compound; space group; method; result; experiment
ZrGe5Ta2C2; I4/mmm, No. 139; PBEsol; volume per atom 15.5 Å^3/atom; -
Ca2OsO6; P-3; HSE06; calculated E_g (direct) 1.955 eV; -
CaZn2Se3; P3m1, No. 156; PBEsol; orientationally averaged effective hole mass (harmonic average) 0.503 mₑ; -
CePdGa6; P4/mmm, No. 123; optPBE-vdW; net magnetization 0.10 μ_B/atom; saturation moment per atom 0.1375 μB (layered tetragonal, single crystal, in a saturating field, 2 K, SQUID magnetization)